## orthorhombic magnesium silicon nitride in Pna21, No. 33, biaxial ε_∥ = +0.75%, (100) plane
r²SCAN results
static dielectric constant: 8
measured: unstrained MgSiN2 (Pna21): static permittivity 9.5 (powder)

## AgLaF4 in P4/mmm
PBEsol results
static dielectric constant: 10

## Mg2ZnS2Te in Cmc21, No. 36
PBEsol results
static dielectric constant: 8

## wurtzite magnesium selenide in P63mc, No. 186, biaxial ε_∥ = -0.75%, (11-20) plane
PBEsol results
static dielectric constant: 7

## Rb2InH5 in I4mm, No. 107
PBEsol results
static dielectric constant: 7

## Sr2Ca4TeSe2S3 in C2
r²SCAN results
static dielectric constant: 12

## MgZnTiSnO6 in R3, No. 146
PBEsol results
static dielectric constant: 18

## Y2In2SeS5 in P1, No. 1
PBEsol results
static dielectric constant: 20